DFT results

compound, symmetry, case, method, remark, highest Γ-point phonon frequency [1/cm], experiment
HfNbAg, #129, -, PBEsol, without LO-TO splitting, 238, -
NaGeP, R3m, -, vdW-DF, without LO-TO splitting, 342, -
FeNi3Al4, P4/mmm, -2.4% biaxial strain in the (100) plane, EAM (force field), doubtful: this method may have relaxed the cell to another structure than the given one; without LO-TO splitting, 274, -
KAuC2, #131, +1.2% biaxial strain parallel to (001), PBEsol, without LO-TO splitting, 1963, "unstrained KAuC2 (P4/mmm): highest zone-centre phonon 1997 cm⁻¹ (powder, Raman)"
SrGa4O7, C2/c, -, HSE06, without LO-TO splitting, 833, -
YInCO, #186, -, MACE-MPA-0+D3(BJ) (machine-learned potential), without LO-TO splitting, 452, -
In4P3Sb, #25, -, r²SCAN, without LO-TO splitting, 321, -
Zn2CdTe3, Cmc21, -, r²SCAN+D3(BJ)-ATM, without LO-TO splitting, 183, -